- TiCr2 in Fd-3m: r²SCAN a 6.823 Å, crystal density 6.351 g/cm³, average distance from each atom to its closest neighbor 2.551 Å, shortest Cr–neighbor distance in the first coordination shell 2.412 Å, longest Cr–X distance (X = first-shell neighbor) 2.412 Å; vs observed: a = 6.939 Å (polycrystal, Powder X-ray diffraction with Si standard)
- SnZn4Se5 in Imm2, +0.5% biaxial strain in the (001) plane: r²SCAN a 4.053 Å, length of lattice vector b 21.83 Å, unit-cell parameter c 5.695 Å, crystal density 5.110 g/cm³, average distance from each atom to its closest neighbor 2.494 Å, shortest Zn–neighbor distance in the first coordination shell 2.434 Å
- FeBe₃ in P4/mmm, No. 123, under uniaxial strain of +0.8% in the [110] direction: GGA-PBEsol (remark: not the ground state) a 3.200 Å, unit-cell parameter c 3.234 Å, crystal density 4.156 g/cm³, average distance from each atom to its closest neighbor 2.256 Å, shortest Fe–neighbor distance in the first coordination shell 2.256 Å, longest Fe–X distance (X = first-shell neighbor) 2.275 Å
- HgZn₂SeTe₂ in Imm2, No. 44, under uniaxial strain of -0.5% in the [010] direction: HSE06 a 4.330 Å, length of lattice vector b 4.333 Å, unit-cell parameter c 18.53 Å, crystal density 6.359 g/cm³, average distance from each atom to its closest neighbor 2.615 Å, shortest Hg–neighbor distance in the first coordination shell 2.685 Å
- yttrium scandate in Imma, No. 74: HSE06 a 5.601 Å, length of lattice vector b 8.108 Å, unit-cell parameter c 5.488 Å, crystal density 4.847 g/cm³, average distance from each atom to its closest neighbor 2.106 Å, mean interatomic distance between scandium and its 6 nearest neighbouring atoms 2.094 Å; vs observed: YScO3 (perovskite, Pnma): density = 4.931 g/cm³ (from unit-cell volume)
- KSrRhH₆ in F4̄3m, No. 216: r²SCAN a 7.732 Å, crystal density 3.387 g/cm³, average distance from each atom to its closest neighbor 1.903 Å, shortest K–neighbor distance in the first coordination shell 2.747 Å, longest K–X distance (X = first-shell neighbor) 2.747 Å
- Ga2AlNAs2 in Cm: r²SCAN a 12.37 Å, length of lattice vector b 3.740 Å, unit-cell parameter c 5.199 Å, crystal density 5.018 g/cm³, average distance from each atom to its closest neighbor 2.111 Å, average Al nearest-neighbor distance 1.878 Å
- K2NiF4-type Sr₂VO₄, biaxial ε_∥ = +1%, (001) plane: r²SCAN a 3.831 Å, unit-cell parameter c 12.61 Å, crystal density 5.206 g/cm³, average distance from each atom to its closest neighbor 2.097 Å, shortest Sr–neighbor distance in the first coordination shell 2.481 Å, longest Sr–X distance (X = first-shell neighbor) 2.713 Å; vs observed: unstrained Sr2VO4 (K2NiF4 type, I4/mmm): a = 3.834, c = 12.587 Å (200 K, neutron powder diffraction)
- ordered Mg₀.₂₅Zn₀.₇₅S₀.₇₅Se₀.₂₅ in Amm2, No. 38, biaxial ε_∥ = -3%, (001) plane: r²SCAN a 3.788 Å, length of lattice vector b 7.588 Å, unit-cell parameter c 11.46 Å, crystal density 3.988 g/cm³, average distance from each atom to its closest neighbor 2.342 Å, shortest Se–neighbor distance in the first coordination shell 2.429 Å
- spinel CdIn2O4 in Fd-3m: r²SCAN a 9.201 Å, crystal density 6.925 g/cm³, average distance from each atom to its closest neighbor 2.188 Å; vs observed: a = 9.167 Å (spinel), density = 6.92 g/cm³ (spinel, powder)
- Ca3InO in Pm-3m, at 2 GPa: r²SCAN a 4.806 Å, crystal density 3.755 g/cm³, average distance from each atom to its closest neighbor 2.602 Å, shortest In–neighbor distance in the first coordination shell 3.399 Å, longest In–X distance (X = first-shell neighbor) 3.399 Å, relative volume change -3.409 %
- AgBi₃S₆ in P1̄, No. 2, under uniaxial strain of +1.6% in the [010] direction: r²SCAN a 4.181 Å, length of lattice vector b 7.064 Å, unit-cell parameter c 8.737 Å, crystal density 6.203 g/cm³, average distance from each atom to its closest neighbor 2.591 Å, shortest S–neighbor distance in the first coordination shell 2.416 Å
- La₂AgIn₃ in P3m1, No. 156, under 4.5 GPa: r²SCAN a 4.839 Å, unit-cell parameter c 7.693 Å, crystal density 7.771 g/cm³, average distance from each atom to its closest neighbor 2.981 Å, shortest In–neighbor distance in the first coordination shell 2.833 Å, longest In–X distance (X = first-shell neighbor) 3.704 Å
- NbSiSe in P4/nmm, No. 129: r2SCAN+D3(BJ) a 3.420 Å, unit-cell parameter c 9.344 Å, crystal density 6.077 g/cm³, average distance from each atom to its closest neighbor 2.583 Å, mean interatomic distance between silicon and its 8 nearest neighbouring atoms 2.521 Å
- SiH4 in I-43m: HSE06+D3 (remark: doubtful: two programs disagree under rev-vdW-DF2) a 5.202 Å
- nitrogen in P6₃/mmc, No. 194, under 1.5 GPa: HSE06+D3 a 3.405 Å, crystal density 1.316 g/cm³, average distance from each atom to its closest neighbor 1.102 Å; vs observed: N2 (β, A3, P63/mmc) at ambient pressure: a = 4.04, c = 6.62 Å (40 K); N2 (β, hexagonal, P63/mmc) at ambient pressure: density = 0.995 g/cm³ (X-ray)
- KRhO2 in P63/mmc: r²SCAN a 3.197 Å, unit-cell parameter c 11.41 Å, crystal density 5.723 g/cm³, average distance from each atom to its closest neighbor 2.223 Å
- KAu₂PSe₄ in I222, No. 23, under 4.5 GPa: HSE06 a 6.411 Å, length of lattice vector b 7.687 Å, unit-cell parameter c 7.931 Å, crystal density 6.626 g/cm³, average distance from each atom to its closest neighbor 2.400 Å, shortest P–neighbor distance in the first coordination shell 2.209 Å
- CuScCl₄ in I4̄, No. 82: r²SCAN a 5.512 Å, unit-cell parameter c 10.57 Å, crystal density 2.588 g/cm³, average distance from each atom to its closest neighbor 2.314 Å, mean interatomic distance between scandium and its 4 nearest neighbouring atoms 2.359 Å
- WAlO₄ in C2/m, No. 12, biaxial ε_∥ = -2%, (001) plane: HSE06 a 8.914 Å, length of lattice vector b 5.593 Å, unit-cell parameter c 4.641 Å, crystal density 7.897 g/cm³, average distance from each atom to its closest neighbor 1.886 Å, shortest O–neighbor distance in the first coordination shell 1.877 Å; vs observed: WAlO4 (C2/m): a = 9.069, b = 5.705, c = 4.541 Å (X-ray diffraction, on the paper's own axes); unstrained WAlO4 (C2/m): density = 7.69 g/cm³ (single crystal)
- Ca₂Pd₃Si in R3̄m, No. 166, biaxial ε_∥ = -1%, (112̄0) plane: r²SCAN a 5.570 Å, unit-cell parameter c 11.92 Å, crystal density 6.593 g/cm³, average distance from each atom to its closest neighbor 2.677 Å, shortest Ca–neighbor distance in the first coordination shell 2.916 Å, longest Ca–X distance (X = first-shell neighbor) 3.364 Å
- Ba₂NF in R3̄m, No. 166, biaxial ε_∥ = +2.4%, (0001) plane: r²SCAN a 4.090 Å, unit-cell parameter c 19.44 Å, crystal density 5.441 g/cm³, average distance from each atom to its closest neighbor 2.826 Å, shortest N–neighbor distance in the first coordination shell 2.786 Å, longest N–X distance (X = first-shell neighbor) 2.786 Å
- beta-TiCu₃: r²SCAN a 4.270 Å, length of lattice vector b 5.383 Å, unit-cell parameter c 4.384 Å, crystal density 7.859 g/cm³, average distance from each atom to its closest neighbor 2.517 Å, shortest Ti–neighbor distance in the first coordination shell 2.557 Å
- ScTiCu in P4/nmm, No. 129: r²SCAN a 3.085 Å, unit-cell parameter c 10.94 Å, crystal density 4.987 g/cm³, average distance from each atom to its closest neighbor 2.704 Å
- ordered PbSe₀.₂₅Te₀.₇₅ in P4/mmm, No. 123, biaxial ε_∥ = +3%, (110) plane: HSE06 a 4.613 Å, unit-cell parameter c 13.27 Å, crystal density 7.594 g/cm³, average distance from each atom to its closest neighbor 3.202 Å, shortest Pb–neighbor distance in the first coordination shell 3.192 Å, longest Pb–X distance (X = first-shell neighbor) 3.442 Å
- RuNi₂Al₃ in P4/mmm, No. 123: r²SCAN a 2.968 Å, unit-cell parameter c 8.395 Å, crystal density 6.725 g/cm³, average distance from each atom to its closest neighbor 2.510 Å, mean interatomic distance between aluminum and its 14 nearest neighbouring atoms 2.689 Å
- BaPbBO₃Br in P3, No. 143: r²SCAN a 5.116 Å, unit-cell parameter c 7.151 Å, crystal density 4.950 g/cm³, average distance from each atom to its closest neighbor 1.971 Å, shortest Ba–neighbor distance in the first coordination shell 2.580 Å, longest Ba–X distance (X = first-shell neighbor) 2.580 Å
- TiB₃N₄ in Pm, No. 6: r²SCAN a 4.397 Å, length of lattice vector b 2.585 Å, unit-cell parameter c 5.464 Å, crystal density 3.646 g/cm³, average distance from each atom to its closest neighbor 1.544 Å, conventional unit-cell parameter β 91.07 °
- AuCu₂PSe₄ in I4̄2m, No. 121: r²SCAN a 5.710 Å, unit-cell parameter c 10.60 Å, crystal density 6.448 g/cm³, average distance from each atom to its closest neighbor 2.350 Å, mean interatomic distance between copper and its 4 nearest neighbouring atoms 2.397 Å
- ordered ZnS₀.₂₅Se₀.₇₅ in Cm, No. 8, biaxial ε_∥ = -0.5%, (001) plane: r²SCAN a 13.06 Å, length of lattice vector b 3.937 Å, unit-cell parameter c 6.880 Å, crystal density 5.053 g/cm³, average distance from each atom to its closest neighbor 2.389 Å, shortest S–neighbor distance in the first coordination shell 2.333 Å
- Zr₂PdSi₂ in Immm, No. 71: r²SCAN a 3.809 Å, length of lattice vector b 5.406 Å, unit-cell parameter c 8.250 Å, crystal density 6.746 g/cm³, average distance from each atom to its closest neighbor 2.557 Å
- SrPtGe3 in I4mm, +3.6% uniaxial strain along [001]: r²SCAN a 4.459 Å, unit-cell parameter c 10.47 Å, crystal density 7.983 g/cm³, average distance from each atom to its closest neighbor 2.671 Å, shortest Pt–neighbor distance in the first coordination shell 2.507 Å, longest Pt–X distance (X = first-shell neighbor) 2.517 Å; vs observed: unstrained SrPtGe3 (BaNiSn3 type, I4mm): a = 4.486, c = 10.136 Å (powder, X-ray Rietveld refinement)